Simulation summary

Pb₂SiGe₂ (Cm, No. 8) by r2SCAN meta-GGA -> volume per atom 28.8 Å^3/atom
Ag₂B₂TeS₂Se (C2, No. 5), under biaxial strain of +3.6% in the (001) plane, other dimensions fixed by DFT (PBEsol) -> strain energy Es 23.07 meV per atom, average in-plane stress (tensile positive) 5.332 GPa
Al₃CoMg₂ (P6₃/mmc, No. 194) by EAM (force field) (remark: without LO-TO splitting) -> highest Γ-point phonon frequency 373 cm-1
TaAg₇O₆ (R3, No. 146) by OFR2 -> average electron effective mass 0.47 m0
Rb2TeBr6 (I4/m) by DFT (PBEsol) -> volume per atom 34.3 Å^3/atom
TaMoPd2 (Cmmm) by DFT (PBEsol) -> N(E) within ~0.2 eV of EF 0.704 states/eV per atom, mean Fermi velocity ⟨vF⟩ 4.152 10⁵ m/s, G_VRH 108.7 GPa, VRH Young's modulus 283.8 GPa, ħω_p (directional average) 5.533 eV, direction-averaged ρλ 9.083 10⁻¹⁶ Ω m²
V₂Nb₂CN₃ (Pm, No. 6) by MS-B86bl (remark: doubtful: it includes the strain energy of another functional's geometry) -> formation enthalpy -0.77 eV atom⁻¹
ordered In₀.₇₅Ga₀.₂₅As (Pmm2, No. 25) by HISS+SOC -> computed band gap Eg 0.69 eV [measured: In0.75Ga0.25As (alloy, F-43m): band gap = 0.57 eV (13 K, photoluminescence)]
monoclinic WO₃ (P2₁/c, No. 14), +3% strain applied along the [010] axis by HSE06 hybrid DFT (remark: doubtful: the cells may differ in a second way, such as a distortion that only some of them made, so their differences needn't come from the stated change) -> min. optical phonon freq. at Γ (imag. as negative) 32.56 cm-1
BaAg2Al (R-3m), on the lattice of BaCu2Al by r2SCAN meta-GGA -> room-temperature resistivity 15.3 μΩ cm
AlMoN₂ (P3m1, No. 156) by HSE06 hybrid DFT -> computed band gap Eg 0.00 eV
Al₂MgS₄ (R3̄m, No. 166) by M05 -> computed band gap Eg 4.29 eV [measured: Al2MgS4 (Pnma): band gap = 4.33 eV (single crystal, 13 K, optical absorption)]